According to r2SCAN+rVV10, tetragonal ZrSiTe in #129 has a solar absorptance α_s (flat surface) of 56 %, a quasi-static Q_LSPR (−ε_1/ε_2) at 633 nm of 0.00, a R at 633 nm of 38 %, a visible light transmittance of a film 10 nm thick of 34 %, a polarised reflectance contrast ΔR at 633 nm of 0 points and an avg. imaginary dielectric constant from band-to-band transitions (800–2500 nm) of 14.4.

According to r2SCAN, trigonal Zn2Hg4N in #164 has a density of 11.84 g/cm3, an E_hull (compound itself excluded from the hull) of 89 meV/atom, a cohesive energy of the solid of 1.29 eV per atom and a density of states at the Fermi energy of 0.20 per eV per atom.

At the r2SCAN+rVV10, from the Fermi surface level, Ba2CaCu2AuO7 in Pmmm shows a mean plasma energy ħω_p of 2.71 eV.

Experimentally, SbSI (phase not stated) has a formation enthalpy of -0.367 eV/atom (vapour pressure measurement). According to r2SCAN+rVV10, SbSI in P3m1 has a heat of formation of -0.3 eV per atom.

According to r2SCAN+rVV10, Cr2Se3 in R-3c has a conduction-band effective mass of 1.38 mₑ.

When MgSe (rock salt, Fm-3m) is measured, the electronic permittivity is 5.9. At the r2SCAN level, zinc-blende MgSe in #216 shows a clamped-ion dielectric permittivity ε(∞) of 4.24.

According to anisotropic Eliashberg theory in PBEsol, cubic PbCdNa2 in #216 has a critical temperature within the anisotropic Migdal–Eliashberg formalism of 0.0 K.

According to r2SCAN+rVV10, triclinic Tl3MoO4(HTeO3)·2H2O in #2 has a total magnetic moment per atom of 0.0 μB per atom.

At the r2SCAN level, orthorhombic NbCsB2O6 in #31 shows a clamped-ion dielectric permittivity ε(∞) of 3.23, a minimum optical phonon frequency at q = 0 of 22 cm^-1, a wavenumber of the highest vibrational mode at the Brillouin zone center with TO–LO splitting of 1523 cm^-1, an average frequency ω_avg of the polar lattice vibrations of 110 cm^-1 and an ε_ionic of 6.4.

According to r2SCAN, trigonal Rb2TeO3 in #147 has a density of 4.18 g/cm3, an E_hull (compound itself excluded from the hull) of -108 meV/atom and a cohesive energy of the solid of 3.66 eV per atom.

Experimentally, AgMg (Pm-3m) has a volume of 18.00 Å³/atom (diffraction). At the r2SCAN level, beta′-AgMg shows an average volume per atom of 18 Å³ per atom.

According to PBEsol, rhombohedral ordered Rb0.5K0.5Cu2Si in #166 has a resistivity ρ at 300 K of 18 μΩ cm.